Simulation summary

Crystal & Symmetry & Case & Theory & Remark & Result & observed \\
\hline
Ru5Cu & P-62m & - & r²SCAN+SOC & - & near-Fermi-level density of states (DOS, window half-width ≈ 0.2 eV) 0.840 states/eV per atom & - \\
CsK$_2$At$_3$ & No. 164 & - & DFT (PBEsol) & - & atomic volume 50.4 Å3/atom & - \\
Sn$_2$HfGeP$_4$ & No. 8 & - & DFT (r2SCAN) & doubtful & hole eff. mass (directional harmonic avg.) 0.873 mₑ & - \\
double perovskite Ba2ScTaO6 & Fm-3m & - & RS-DDH & - & calculated energy band gap 5.21 eV & band gap = 4.66 eV (powder, diffuse reflectance) \\
Rb$_2$TeO$_2$F$_4$ & No. 12 & - & DFT (PBEsol) & - & atomic volume 17.1 Å3/atom & - \\
BaPtSeO$_6$ & No. 149 & - & r²SCAN+D3(BJ) & doubtful & hole eff. mass (directional harmonic avg.) 5.445 mₑ & - \\
barium tetrafluorostannate & No. 38 & same cell size and shape as BaGeF$_4$ & DFT (PBEsol) & - & static k value 10.7 & - \\
La$_2$Cu$_2$GeZn & No. 187 & - & HSEsol & - & calculated energy band gap 0.00 eV & - \\